Calculated properties

With r2SCAN meta-GGA, we obtain for Mg2LaYSc2Pt4 (space group C222) a DOS within ~0.4 eV of EF of 0.665 states/eV per atom, a highest zone-center phonon frequency of the computed cell of 342.8 cm^-1 and an excess enthalpy over a mechanical mixture of I-4m2 MgLaScPt2 and I-4m2 MgYScPt2 of 0.097 meV atom⁻¹.
With r2SCAN meta-GGA, we obtain for ordered Mg0.5Zn0.5Se (space group R-3m) ((0001) plane strained biaxially by +1%) a cell volume per atom of 20 Å³ per atom.
With OFR2, we obtain for In2Ga2P3As (space group P-4m2) a cell volume per atom of 23 Å³ per atom.
In the lab, Mg2Si (Fm-3m) shows a volume of 21.22 Å³/atom (diffraction). With DFT (PBEsol), we obtain for Mg2Si (space group P4/nmm) a cell volume per atom of 20 Å³ per atom.